InAl$_{11}$ in Amm2, orthorhombic by PBE+D3 -> D(E) averaged from about 0.4 eV below to about 0.4 eV above E$_F$ 0.398 states/eV per atom
HfSn$_3$S$_2$Se$_6$ in P3m1, trigonal by SevenNet-l3i5+D3(BJ) (machine-learned potential) -> bulk elastic modulus 33 GPa
MgHfTiO$_5$ in Amm2, orthorhombic, -1% biaxial strain in the (100) plane by DFT-PBEsol -> a-axis lattice constant 10.26 Å, lattice constant b 3.818 Å, unit-cell parameter c 9.895 Å, theoretical density 5.668 g/cm3, average nearest-neighbor distance ⟨d$_{NN}$⟩ 1.942 Å, min. Ti–1NN distance 1.794 Å
vacancy-ordered double perovskite Rb$_2$SeBr$_6$ by DFT-r2SCAN -> calculated E$_g$ 2.0 eV
CrMn$_4$Co$_{10}$Ge$_5$ in R-3m, rhombohedral by DFT-PBE -> maximum local spin moment 3.070 Bohr magnetons
GeSiO$_4$ in Cmmm, orthorhombic, -1.5% biaxial strain in the (001) plane by DFT (LDA) -> frequency of the lowest Γ-point optical mode (negative values denote imaginary frequencies) 174.4 1/cm, average ε$_∞$ 3.814
spinel FeCr2S4 in Fd-3m, at 4 GPa by DFT-PBE -> D(E) averaged from about 0.4 eV below to about 0.4 eV above E$_F$ 0.472 states/eV per atom, spin polarization near the Fermi level 82.14 %, maximum local spin moment 2.895 Bohr magnetons [expt.: FeCr2S4 (Fd-3m): ordered moment = 3.69 μB (for Fe, at 4 K, by neutron diffraction, on a powder)]
CuAl in Pm-3m, cubic, on the lattice of NiAl by MACE-MPA-0 (machine-learned potential) -> Voigt–Reuss–Hill shear modulus 43.78 GPa, Young's modulus (Voigt–Reuss–Hill average) 121.9 GPa, elastic constant C$_{11}$ 201.1 GPa, elastic constant C$_{12}$ 182.4 GPa, elastic constant C$_{44}$ 105.3 GPa, Poisson's ratio (Voigt–Reuss–Hill average) 0.392 [expt.: unstrained CuAl (C2/m): Young's modulus = 155 GPa]